GeTiZr (Cmcm)
functional: DFT-PBEsol
bulk modulus B_0: 132 GPa

AlGaSb2 (P3m1)
functional: DFT-PBE
bulk modulus B_0: 46 GPa

S4SnV (P-3m1)
functional: PBE+D3(BJ)
bulk modulus B_0: 41 GPa

face-centered cubic Al
functional: DFT (LDA)
bulk modulus B_0: 84 GPa
expt.: bulk modulus 70 GPa (typical value)

wurtzite CdTe (P63mc), started as wurtzite
functional: DFT-PBEsol
bulk modulus B_0: 41 GPa
expt.: CdTe (zincblende, F-43m): bulk modulus 42.5 GPa (ultrasonic)

AsB4P2Sb (Cm)
functional: PET-MAD-S 1.6 (machine-learned potential)
bulk modulus B_0: 141 GPa

CaCuO2 (P4/mmm)
functional: WC
bulk modulus B_0: 136 GPa
expt.: bulk modulus 96 GPa

Ba2O6PbTi (Fm-3m)
functional: DFT-PBEsol
bulk modulus B_0: 148 GPa